Formula  Space group  Functional  Result  experimental value
Rh2Si  Pnma  r2SCAN+rVV10  total magnetic moment per atom 0.00 μ_B/atom  -
magnesium tin nitride  Pna2₁  HSE  calculated direct band gap 2.30 eV  MgSnN2 (alloy, Fm-3m): band gap = 2.3 eV
Bi₂K₃Tl₃(021) slab  Cmcm  r²SCAN  γ_surf 0.26 J m⁻²  -
ordered Ga₀.₈₇₅Al₀.₁₂₅P  F-43m  G0W0 from r2SCAN  p-type Fermi surface complexity factor Nv*K* from G0W0 2.6; mh* (G0W0, lightest direction) 0.52 m_0; hole mass mh at the G_0W_0 level (max. over directions) 0.52 m_0; assured hole complexity factor (G0W0) 2.6; assured hole density-of-states effective mass (G0W0) 0.98 m_0  -